DFT results

Crystal & Space group & Case & Theory & Remark & Result & expt. \\
\hline
Cu$_{3}$Bi & Pmmn, #59 & - & DFT (PBEsol) & - & atomic volume 15.7 A^3/atom & - \\
Rb$_{2}$CdPb & Cmcm, #63 & - & hybrid DFT (HSE06) & - & atomic volume 44.2 A^3/atom & - \\
WSSe & P3m1, #156 & biaxially strained by -0.75% in the (0001) plane & HSE06+D3 & - & electron effective mass 0.38 mₑ & - \\
MgP$_{2}$O$_{6}$ & P$\bar{3}$1m, #162 & in the MgAs$_{2}$O$_{6}$ lattice & hybrid DFT (HSE06) & - & theoretical bandgap 5.81 eV & - \\
C$_{2}$H$_{6}$Mg & P2$_{1}$/c, #14 & - & rVV10 & doubtful & directional harmonic mean hole mass ⟨1/m$_{h}$*⟩⁻¹ 2.044 mₑ & - \\
α-FeSi$_{2}$ & - & - & DFT (PBEsol) & - & atomic volume 12.2 A^3/atom & volume = 12.47 Å³/atom (diffraction) \\
Co$_{7}$Ag & Fmm2, #42 & - & DFT (r2SCAN) & doubtful: it includes the strain energy of another functional's geometry & ΔH$_{f}$ 0.21 eV atom⁻¹ & - \\
Ga$_{2}$Al$_{2}$NSb$_{3}$ & P3m1, #156 & in the Ga$_{2}$Al$_{2}$NAs$_{3}$ lattice & vdW-DF3-opt1 & - & electronic density of states near the Fermi level (within about 0.2 eV) 0.147 states/eV per atom & - \\
Mn$_{4}$NiIr$_{3}$ & I4/mmm, #139 & - & DFT-LDA & - & magnetization M 1.83 μ_B/atom & - \\
Ta$_{2}$Re & I4/mmm, #139 & - & SevenNet-0 (machine-learned potential) & - & C44 47.55 GPa; Voigt-Reuss-Hill Poisson ratio ν$_{VRH}$ 0.427; longitudinal wave speed c$_{L}$ in a polycrystal 3.907 km s⁻¹; v$_{t}$ (polycrystal) 1.394 km s⁻¹; θ$_{D}$ from elastic constants 182.7 K & - \\
MoGaO2 & R-3m & - & RPA@r²SCAN & - & ΔH$_{f}$ -1.38 eV atom⁻¹ & - \\
Li$_{3}$SbTe$_{4}$ & Cmmm, #65 & - & PET-MAD-S 1.6 (machine-learned potential) & - & compression modulus 36 GPa & - \\
CdAl$_{4}$Sb$_{4}$Se & R3m, #160 & - & SevenNet-0 (machine-learned potential) & without LO-TO splitting & highest-frequency Γ mode without LO–TO splitting 322 cm⁻¹ & - \\
CaYCo$_{2}$Si & Imm2, #44 & in the CaYCo$_{2}$Ga lattice & DFT (r2SCAN) & - & electronic density of states near the Fermi level (within about 0.2 eV) 0.879 states/eV per atom; G$_{VRH}$ 31.92 GPa; E$_{VRH}$ 83.66 GPa; Voigt-Reuss-Hill Poisson ratio ν$_{VRH}$ 0.311; longitudinal wave speed c$_{L}$ in a polycrystal 4.826 km s⁻¹; v$_{t}$ (polycrystal) 2.530 km s⁻¹ & - \\
VReFe$_{4}$ & F$\bar{4}$3m, #216 & - & DFT (PBEsol) & - & atomic volume 11.3 A^3/atom & - \\
gamma-InSe & R3m & - & r²SCAN+D3(BJ) & - & atomic volume 29.6 A^3/atom & - \\
Fe$_{2}$Co$_{3}$Pt & P$\bar{3}$m1, #164 & - & WC & - & magnetization M 1.72 μ_B/atom & - \\
V$_{5}$B$_{6}$ & Cmmm, #65 & biaxially strained by +1.2% in the (001) plane & DFT (r2SCAN) & - & atomic volume 8.8 A^3/atom & - \\
anticotunnite Li$_{2}$O & - & - & hybrid DFT (HSE06) & - & a 5.045 Å; lattice parameter b 3.085 Å; cell parameter along the c axis 5.811 Å; calculated density 2.194 g/cc; avg. NN distance r$_{NN}$ 1.938 Å; minimum first-shell distance around Li 1.937 Å & Li2O (Fm-3m): density = 2.02 g/cm³ \\
Mn$_{5}$Ge & R32, #155 & - & hybrid DFT (HSE06) & not the ground state & electronic density of states near the Fermi level (within about 0.2 eV) 0.508 states/eV per atom; near-E$_{F}$ spin polarization -50.85 %; largest atomic spin magnetic moment 4.198 μB & - \\
Nb3VAu2 & C2/m & - & MS-B86bl & doubtful: it includes the strain energy of another functional's geometry & ΔE vs. Amm2 order 1.508 meV per atom & - \\
wolframite NiWO$_{4}$ & - & - & LDA+U & - & theoretical bandgap 2.41 eV & band gap = 3.0 eV (monoclinic wolframite, powder, 300 K, optical absorption) \\
Cd$_{2}$Zn$_{3}$Ga$_{3}$ & R32, #155 & - & SG4 & - & atomic volume 17.5 A^3/atom & - \\
SiO$_{2}$ & Ia$\bar{3}$d, #230 & (111) in-plane biaxial strain of +1.5%, no out-of-plane cell relaxation & non-SCC DFTB (tight binding) & - & energy relative to the unstrained structure 5.105 meV per atom; average in-plane stress (tensile positive) 3.256 GPa & - \\